## InSb (space group #123)
PBEsol+D3(BJ) results
average volume per atom: 26.5 Å^3/atom
observed: InSb (F-43m): volume 33.98 Å³/atom (diffraction)

## NbTi2W3N6 (space group #156), at 10 GPa
MACE-MPA-0 (machine-learned potential) results
average volume per atom: 9.9 Å^3/atom

## In2GaSb3 (space group #44)
r2SCAN meta-GGA results
average volume per atom: 33.0 Å^3/atom

## TaSe2 (space group #205)
DFT (PBEsol) results
average volume per atom: 21.2 Å^3/atom
observed: TaSe2 (P63/mmc): volume 21.75 Å³/atom (diffraction)

## HfNb4C5 (space group R-3m), +1.2% biaxial strain in the (0001) plane
MACE-MPA-0 (machine-learned potential) results
average volume per atom: 11.8 Å^3/atom

## MnS2 (space group #205), without spin polarization
DFT (PBEsol) results
average volume per atom: 13.3 Å^3/atom

## Li2VNbO6 (space group #148)
DFT (PBE) results
average volume per atom: 10.1 Å^3/atom

## ordered AlP0.25As0.5Sb0.25 (space group #25)
GFN1-xTB (tight binding) results
average volume per atom: 22.3 Å^3/atom

## ThAu2Al2 (space group #129), (110) plane strained biaxially by +1.5%
DFT (PBEsol) results
average volume per atom: 20.1 Å^3/atom

## In2CuBi (space group #225), at 8 GPa
PET-MAD-S 1.6 (machine-learned potential) results
average volume per atom: 21.6 Å^3/atom

## WMoS4 (space group P-6m2)
rev-vdW-DF2 results
average volume per atom: 17.9 Å^3/atom

## WMo2N3 (space group #187)
DFT (PBEsol) results
average volume per atom: 9.9 Å^3/atom

## AlN, under uniaxial strain of -2% in the [0001] direction
MEAM (force field) results
average volume per atom: 10.4 Å^3/atom
observed: unstrained AlN (P63mc): volume 10.43 Å³/atom (diffraction)

## L12 Pt3In (space group Pm-3m)
DFT (PBEsol) results
average volume per atom: 15.9 Å^3/atom
observed: volume 15.86 Å³/atom (diffraction)

## Ga5AlBi6 (space group #8)
revPBE results
average volume per atom: 34.9 Å^3/atom

## cubic perovskite PbSnO3
AM05 results
average volume per atom: 13.5 Å^3/atom
observed: PbSnO3 (Fd-3m): volume 15.39 Å³/atom (diffraction)

## CoNi3Ge4 (space group #146)
BLYP results
average volume per atom: 14.6 Å^3/atom

## Al2SbBi (space group #160)
DFT-LDA results
average volume per atom: 30.0 Å^3/atom

## SrTiO3 (space group Imma), -0.5% uniaxial strain along [100]
RPBE results
average volume per atom: 12.4 Å^3/atom
observed: unstrained SrTiO3 (Pm-3m): volume 11.85 Å³/atom (diffraction)

## GeSn2N4 (space group P21/m)
DFT (PBE) results
average volume per atom: 15.6 Å^3/atom

## TiSiN (space group I41md), +1.6% biaxial strain in the (001) plane
r2SCAN meta-GGA results
average volume per atom: 11.6 Å^3/atom

## zinc-blende GaP (space group F-43m)
PBE+D3(BJ) results
average volume per atom: 20.7 Å^3/atom
observed: volume 20.24 Å³/atom (diffraction)

## YPtAl (space group P-62m)
DFT-LDA results
average volume per atom: 18.8 Å^3/atom

## ordered Cd0.5Zn0.5S0.5Se0.5 (space group #156)
PET-MAD-S 1.6 (machine-learned potential) results
average volume per atom: 24.0 Å^3/atom